First-principles data

According to PW91, a neutral Si vacancy in Ge2Si (space group C2/m) (under +0.5% of biaxial strain in the (001) plane ({311} on the underlying cubic axes), 36-atom cell) (remark: doubtful) has a total magnetization of the cell of 0.236 μ_B and a maximum site-projected spin moment of 0.033 μ_B.

According to HSEsol, a 2D sheet of 1T-SnSSe (1-layer slab) (remark: doubtful) has a CBM depth below vacuum of 5.0 eV.

At the PBEsol level, a thin (001)-oriented layer of HfC (≈14 Å thick, Hf → Zr substitution at the outermost Hf sites) shows a mean nearest-neighbour (NN) spacing of 2.272 Å, a thickness excluding van der Waals radii of 11.57 Å and a substituent–host NN distance in the slab of 2.230 Å.

According to r²SCAN, the (11-20) Nb2WCN2 surface (space group P3m1) (4.4 Å thin film) has a D(E) averaged from about 0.2 eV below to about 0.2 eV above EF of 0.661 states/eV per atom.

At the WC level, the neutral As vacancy in Ni2AsSb (space group P-6m2) (32 atoms/cell) shows a D(E) averaged from about 0.4 eV below to about 0.4 eV above EF of 0.588 states/eV per atom.

At the LDA level, the (100) Ga4AlSb5 surface (space group Imm2) (6.6 Å thin film) (remark: doubtful: it includes the strain energy of another functional's geometry) shows a specific surface energy of 0.7 J m⁻².

According to PBE+D3(BJ), the (11-20) LaLuO3 surface (space group P3m1) (7.5 Å thin film) (remark: doubtful: it includes the strain energy of another functional's geometry) has a specific surface energy of 1.3 J m⁻².

At the r²SCAN level, a neutral Ni-on-Al antisite defect (next to 2 Co and 6 Ni) in CoNi2Al3 (space group P-3m1) (36 atoms/cell) shows a D(E) averaged from about 0.4 eV below to about 0.4 eV above EF of 0.398 states/eV per atom, an electron spin polarization in an energy window around EF of -21.17 %, a total magnetization of the cell of 10.04 μ_B and a maximum site-projected spin moment of 1.271 μ_B.

At the PBEsol level, the (010) WPtNi surface (space group Imm2) (5.6 Å thin film) shows a calculated energy band gap of 0.0 eV.

In the lab, the (110) surface of GaP (F-43m) shows a surface energy of 1.9 J/m² (zinc-blende, (110) face). According to r²SCAN, the (110) GaP surface (9.6 Å thin film) has a specific surface energy of 0.9 J m⁻².

According to PBE+D3(BJ), the neutral Cl vacancy in SmSI-type HfNCl (24-atom supercell, elemental reference states) has a formation energy of 4.1 eV.

At the PBE+D3(BJ) level, the neutral W vacancy in 2H-WS2 (space group P63/mmc) (biaxially strained by +2.4% in the (0001) plane, supercell of 24 atoms, tungsten-rich) shows a formation energy of 6.3 eV.

At the PBEsol level, the neutral K vacancy in K2NiF4 (space group Fmmm) (28 atoms/cell) (remark: doubtful) shows a total magnetization of the cell of 0.072 μ_B and a maximum site-projected spin moment of 1.698 μ_B.

In experiments on NbSe2 (P63/mmc), the work function is 5.9 eV. At the PBE+D3(BJ) level, a 2D sheet of 4H-NbSe2 (5 layers thick) shows a WF of 5.6 eV.

According to LDA, the (001) Ru3Rh surface (space group Cmcm) (8.6 Å thin film) has a calculated energy band gap of 0.0 eV.

According to MEAM (force field), the (001) surface of Pt2Mo-type VNi2 (space group Immm) (15.0 Å film) has a specific surface energy of 2.4 J m⁻².

According to LDA, the (010) Ti3MoCN surface (space group Imm2) (4.2 Å thin film) has a calculated energy band gap of 0.0 eV.

According to HSE06@PBE, the (001) rutile HfO2 surface (space group P42/mnm) (11.3 Å thin film) has an IP of 6.7 eV.

At the PBE level, the (110) MoNiSi surface (space group F-43m) (9.9 Å thin film) shows a magnetic moment per atom of 0.3 μB per atom.

At the PET-OMat-S (machine-learned potential) level, the (001) scheelite-type NaO4I surface (8.5 Å thin film) shows a specific surface energy of 0.2 J m⁻².

According to PBE, a neutral Ru vacancy (site 1 of 4) in WMoRu6 (space group Amm2) (under -4.5% of biaxial strain in the (11-20) plane, 32-atom cell) has a D(E) averaged from about 0.4 eV below to about 0.4 eV above EF of 0.913 states/eV per atom.

As measured, AlH3 (Pnnm) has a = 5.381, b = 7.356, c = 5.775 Å (293 K, diffraction, on the paper's own axes). According to PBEsol, AlH3 (space group Pnnm) has an a-axis lattice constant of 5.412 Å, a lattice parameter b of 7.331 Å and a unit cell dimension c of 5.735 Å.

According to PBEsol, Ca4Li5Al3 (space group P2/m) has a ρ of 1.646 g/cm3, a mean nearest-neighbour (NN) spacing of 3.014 Å, an a-axis lattice constant of 5.858 Å, a lattice parameter b of 5.720 Å, a unit cell dimension c of 8.311 Å and a β (conventional cell) of 90.66 °.

At the r2SCAN+D3(BJ) level, moncheite (PtTe2) shows a D(E) averaged from about 0.4 eV below to about 0.4 eV above EF of 0.347 states/eV per atom.

According to SevenNet-0 (machine-learned potential), the (001) surface of SrSi2 (space group P4132) (8.1 Å film) has a specific surface energy of 0.5 J m⁻².

At the HSE06@PBE level, InGa2AlO6 (space group Cm) shows a calculated energy band gap of 4.0 eV.

At the RPBE level, Na6ZnGa2 (space group C2/m) (remark: doubtful: it includes the strain energy of another functional's geometry) shows a heat of formation of 0.0 eV per atom.

According to PBE+rVV10L, a Bi atom occupying a Se lattice site (site 3 of 3) in In3GaTeSe3 (space group P3m1) (1 out of 12) (remark: doubtful: it includes the strain energy of another functional's geometry) has a ΔE_sub of 1.8 eV.

At the GFN1-xTB (tight binding) level, Ga3Al2As4P (space group Cm) shows a Voigt–Reuss–Hill shear modulus of 31.28 GPa, an E_VRH of 80.42 GPa, a frequency of the highest optical mode at Γ in the computed cell of 387.8 1/cm and a mixing energy relative to Ga3Al2P5 and Ga3Al2As5 in the Cm structure of -13.77 meV per atom.

When the (110) surface of AlSb (F-43m) is measured, the ionisation energy is 5.22 eV ((110) face). According to PBE, the (110) AlSb surface (10.9 Å thin film) has an IP of 4.8 eV.

According to revPBE, the neutral As vacancy in Al4P3As (space group Amm2) ((001)-oriented, in-plane biaxial strain of -1%, supercell size 32 atoms) has a calculated widest gap in the density of states around EF of 0.769 eV and a calculated energy gap between occupied and unoccupied states of 0.076 eV.

At the PBEsol level, the (11-20) R8 Ge surface (17.3 Å thick hydrogen-passivated film) shows a WF of 4.1 eV.